DFT results

Compound  Symmetry  Case  Functional  Remark  Result  experiment
ordered MgS0.25Te0.75  Pmn21  -  TPSSh  -  calculated band-gap energy 3.26 eV  -
Co7Cu  Fm-3m  -  DFT-r2SCAN  -  spin polarisation near the Fermi level -68.36 %; max. atomic spin moment ms 1.932 μ_B  -
ZrTiAg  P4/mmm  -  DFT-HSE06  -  calculated band-gap energy 0.00 eV  -
NaSr2AcTe2Se2  P2/m  -  MS-B86bl  -  directional harmonic mean hole mass ⟨1/mh*⟩⁻¹ 0.597 m₀; ΔE_mix vs. P2/m NaSr2AcTe4 and P2/m NaSr2AcSe4 11.44 meV per atom  -
SrCd2O3  Immm  -  MACE-MPA-0+D3(BJ) (machine-learned potential)  without LO-TO splitting  highest optical phonon frequency at Γ 509 1/cm  -
Zn5GaSn  P4/mmm  -  r2SCAN+SOC  -  calculated band-gap energy 0.00 eV  -
RhNiZn2  P4/mmm  -  DFT-PBEsol  -  direction-averaged ρλ 13.20 10⁻¹⁶ Ω m²; ρ0λ within the basal plane 12.64 10⁻¹⁶ Ω m²; ρ × λ parallel to the c axis 14.47 10⁻¹⁶ Ω m²; Hill-averaged Poisson ratio 0.316; polycrystalline longitudinal sound velocity 5.454 km s⁻¹; aggregate shear-wave velocity VS 2.827 km s⁻¹  -
CaAgSCl  R-3m  on the lattice of CaAgSeCl  rVV10  -  calculated band-gap energy 1.57 eV  -
magnesium oxide  -  +1% uniaxial strain along [111]  DFT-HSE06  -  volume 9.3 Å^3/atom  unstrained MgO (Fm-3m): volume 9.44 Å³/atom (diffraction)
alpha-TiCr2  -  +3.38% shear strain between [001] and [110]  TM  -  density of states within about 0.2 eV of the Fermi energy 0.528 states/eV per atom; strain energy 3.963 meV per atom; shearing stress (τ) 2.885 GPa  -
zirconium trisulfide  P21/m  -1.2% biaxial strain in the (001) plane  B1WC  -  calculated Eg (direct) 2.000 eV  unstrained ZrS3 (ZrSe3 type, P21/m): smallest direct gap 2.57 eV (single crystal, E perpendicular to b, optical absorption)
lanthanum scandate  P21/m  -  G0W0+BSE  -  refractive index at 589 nm including excitonic effects 2.067  LaScO3 (Pnma): refractive index 2.11 (film, ellipsometry at 400 nm)
VAu4  I4/mmm  -3% biaxial strain in the (001) plane  r2SCAN-L  -  volume 16.8 Å^3/atom  -
NaTe  C2/m  -  DFT-PBEsol  -  calculated Eg (direct) 0.416 eV  -
La4Pt2Cu3Ag3  Fmm2  -  WC  doubtful: it includes the strain energy of another functional's geometry  ΔE_mix vs. Pmm2 La2PtCu3 and Pmm2 La2PtAg3 20.70 meV per atom  -
CoNi3Cu2  P3m1  -  EAM (force field)  -  volume 11.2 Å^3/atom  -
Ca2Sb  P4/nmm  on the lattice of Y2Sb  DFT-r2SCAN  doubtful  resistivity ρ at 300 K 179.7 μΩ·cm  -
GaAl2As2Sb  P3m1  -  r2SCAN+rVV10  -  conduction-band effective mass 0.07 m₀  -
Ga3BN2P2  P3m1  -  DFT-HSE06  -  formation enthalpy -0.28 eV atom⁻¹  -
YScSbAsO8  I-4m2  -  HISS  -  calculated Eg (direct) 5.792 eV  -
WC-type vanadium nitride  -  -  PBEsol+DMFT  -  maximum PM-phase persistent d-shell moment 0.057 μ_B; maximum equal-time d-shell moment 1.665 μ_B; quasiparticle mass enhancement factor m*/mb 1.236  -
RbTaF3  Pm-3m  -  DFT-HSE06  -  density of states within about 0.2 eV of the Fermi energy 0.939 states/eV per atom  -
AuNiSb2  P-3m1  -  DFT-r2SCAN  -  ρ0λ within the basal plane 10.67 10⁻¹⁶ Ω m²; ρ × λ parallel to the c axis 15.95 10⁻¹⁶ Ω m²  -
MgSn5  P-62m  -  DFT-HSE06  -  formation enthalpy 0.11 eV atom⁻¹  -